Simulation summary

KAsF₄ [No. 5], +1.5% isotropic strain within the (001) plane
functional: GW (G0W0 from r²SCAN)
calculated bandgap energy: 8.42 eV

Ti₇GaN₂ [No. 225]
functional: r2SCAN
formation energy from the elements: -0.96 eV atom⁻¹

ZnSiN2 [I-42d]
functional: r2SCAN
CBM effective mass: 0.35 mₑ

MgHgS₂ [No. 115]
functional: PBEsol
Debye temperature from elastic constants: 212.5 K

CdZn₄Se₄Te [No. 160], +0.8% isotropic strain within the (112̄0) plane
functional: SOGGA
energy difference ΔE with respect to the unstrained lattice: 0.807 meV per atom
average in-plane normal stress (+ tensile, − compressive): 0.810 GPa

RhNiCuAl₃ [No. 99]
functional: MACE-MPA-0 (machine-learned potential)
B0: 162 GPa

Zr₂SiGeO₈ [No. 119]
functional: rigid-ion Morse (force field)
atomic volume: 11.4 Å³ per atom

La₃SnO [No. 221]
functional: AM05
density of states within about 0.2 eV of the Fermi energy: 0.949 states/eV per atom
G_Hill: 39.21 GPa
isotropic Young's modulus in the Voigt–Reuss–Hill (VRH) scheme: 100.3 GPa
elastic constant C11: 135.4 GPa
elastic constant C12: 46.22 GPa
elastic constant C44: 35.99 GPa

Zr2Co2Ag [Immm], +1.5% biaxial strain in the (001) plane, other dimensions held
functional: TM
calculated bandgap energy: 0.00 eV

NaAlSnO₄ [No. 82]
functional: TM
formation energy from the elements: -2.12 eV atom⁻¹

MgCuZn₂Se₄ [No. 121], constrained to the MgAgZn₂Se₄ lattice
functional: r2SCAN
mean nearest-neighbor separation: 2.487 Å
average Cu-site bond length (4 nearest neighbors): 2.457 Å

Ba₃ZnO₄ [No. 65]
functional: LDA
maximum zone-centre vibrational frequency of the computational cell: 477.1 cm-1

MnP [No. 63]
functional: PBEsol+SOC
calculated bandgap energy: 0.00 eV
experimental value: MnP (Pnma): band gap 0 eV (a metal, no gap)

TiWPtAl₃ [No. 38]
functional: HISS
calculated bandgap energy: 0.00 eV

AlSb [No. 136], uniaxial strain ε = -1.5% along [110]
functional: LDA
energy difference ΔE with respect to the unstrained lattice: 0.996 meV per atom
uniaxial stress σ (positive in tension): -0.695 GPa

Cu2HgBrCl2I [P1], +1.6% biaxial strain in the (001) plane, other dimensions held
functional: HSE06
remark: without LO-TO splitting
maximum zone-center phonon frequency (no LO-TO splitting): 210 cm-1

B7P2As3Sb2 [R3m], +2.4% biaxial strain in the (11-20) plane
functional: HSE06
atomic volume: 14.8 Å³ per atom

Na₂HOBr [No. 11]
functional: r2SCAN
calculated bandgap energy: 4.30 eV

MgCd₄S₅ [No. 160]
functional: vdW-DF2
atomic volume: 27.1 Å³ per atom

MgLaAg2Cu2 [P-3m1], on the lattice of MgLaAg2Zn2
functional: AM05
density of states within about 0.2 eV of the Fermi energy: 0.445 states/eV per atom

In₃AsS₂ [No. 71], constrained to the Sc₃AsS₂ lattice
functional: HSE06
remark: without LO-TO splitting
maximum zone-center phonon frequency (no LO-TO splitting): 301 cm-1

ScMoFe₄ [No. 216]
functional: AM05+SOC
density of states within about 0.2 eV of the Fermi energy: 1.454 states/eV per atom
largest single-site spin moment (m_max): 1.797 μ_B
maximum absolute local orbital moment: 0.058 μ_B

Ti4RuPd [P4/mmm], -3% biaxial strain in the (001) plane
functional: HISS
lowest optical-branch frequency at the BZ center (negative for an imaginary mode): 96.62 cm-1

SiO₂ [No. 5], uniaxial [100] strain of +1.5%, laterally clamped
functional: EV93
orientationally averaged electronic relative permittivity εr,∞: 2.003
isotropically averaged refractive index n(λ → ∞): 1.415
experimental value: unstrained SiO2 (amorphous): electronic permittivity 2.13 (293 K, square of refractive index); unstrained SiO2 (quartz, P3121): refractive index 1.543 (single crystal, at 755 nm)